* orthorhombic Al2TaNbO8 [Imm2]: HSE06 theoretical E_g (direct) 3.833 eV
* zinc-blende beryllium monoxide, under biaxial strain of -1.6% in the (111) plane: GW (G₀W₀@PBE) theoretical E_g (direct) 10.36 eV [measured: unstrained BeO (P63mc): band gap = 10.59 eV (ground-state structure, not zinc-blende; at Γ)]
* In3AlO6 [R32]: LDA theoretical E_g (direct) 1.726 eV
* alpha-cristobalite SiO2 [P41212], -1.2% uniaxial strain along [100]: PBE0@PBE theoretical E_g (direct) 8.206 eV [measured: unstrained SiO2 (P42/mnm): optical gap = 8.75 eV (single crystal, 290 K, optical absorption threshold)]